Compound  Space group  Case  Theory  Remark  Volume [Å³/atom]  observed
PtAu2Ag4  No. 65  -  PBEsol  -  16.7  -
B19 TiPd  Pmma  +0.5% uniaxial strain along [001]  HSE06  -  15.4  unstrained TiPd (Pm-3m): volume 16.08 Å³/atom (diffraction)
InAl3N2As2  No. 35  -  PET-OMAD-S (machine-learned potential)  doubtful: it relaxed to a cell whose proportions differ from the given one's by over 8%  16.9  -
LiZrPdAl  No. 215  -  PET-OMat-S (machine-learned potential)  -  16.2  -
AgCuCl6  No. 148  at 4.5 GPa  GFN1-xTB (tight binding)  -  19.6  -
CCl2F3I  No. 64  -2.4% uniaxial strain along [001]  r2SCAN+D3(BJ)-ATM  -  21.0  -
V3Co7  No. 12  +0.5% biaxial strain in the (100) plane  PBEsol  -  10.7  -
Nb4Rh4As3P  No. 6  -  HSE06  -  14.9  -
Pb2CdH6  No. 139  -  WC  -  12.2  -
HfTiSn4Al6  No. 121  -  HSE06  -  19.7  -
Sr3Ga2O6  No. 167  -  PBEsol  -  15.3  -
Ba6AlBiSb  P-6  -  PET-OMat-S (machine-learned potential)  -  44.8  -
Zr5W2  No. 166  -  HISS  -  21.0  -
Ba2Mg6PbSi2  No. 8  -  SevenNet-l3i5 (machine-learned potential)  -  28.2  -
ordered GaP0.75As0.25  No. 121  -  HSE06  -  20.9  -
AlGa3Sb2As2  No. 160  -  PBEsol  -  25.7  -
Sr3BiO6  R-3  +1% uniaxial strain along [0001]  MACE-MPA-0 (machine-learned potential)  -  17.4  -
CaZnAsI  No. 166  -  LDA  -  25.7  -
NbSn2Se2S4  No. 12  +1.5% biaxial strain in the (001) plane  rVV10  -  24.6  -
InSe  No. 12  -0.5% biaxial strain in the (100) plane  r2SCAN+D3(BJ)  doubtful: it relaxed to a cell whose proportions differ from the given one's by over 8%  26.6  -
ZnTa4In5  P4/mmm  -  PBEsol  -  19.1  -
A15 Cr3Ru  No. 223  -  r²SCAN  -  12.1  -
SiO2  No. 9  +0.75% biaxial strain in the (001) plane  PBEsol  -  15.7  unstrained SiO2 (Cc): volume 14.74 Å³/atom (diffraction)
In5Ga3Se7S  No. 156  at 2 GPa  rev-vdW-DF2  -  26.0  -
AlSb  No. 166  at 2 GPa  TPSS  -  21.8  AlSb (F-43m) at ambient pressure: volume 28.86 Å³/atom (diffraction)
SrMoO3  No. 140  -  PBEsol  -  12.4  -
Ba2InP2  Cmc21  +0.5% biaxial strain in the (001) plane  SevenNet-0 (machine-learned potential)  doubtful: it relaxed to a cell whose proportions differ from the given one's by over 8%  32.3  -
ZrTa2WC4  No. 12  -  r²SCAN  -  11.3  -
Hf4ZnGaN2  No. 187  -  mBEEF  -  15.1  -
LiNaPb2Cl6  No. 146  -  LDA  -  24.4  -
PbTiAs2O8  No. 12  +4.5% biaxial strain in the (010) plane  PBEsol  -  15.0  -
Sc5IrIn4  No. 123  +1% biaxial strain in the (001) plane  PBEsol  -  20.7  -